Benchmark for BaH2SiP4O14 (P-1)

Volume
- experiment: 11.63 Å³/atom (diffraction)
- calculated, DFT (r2SCAN): 11.72 Å³/atom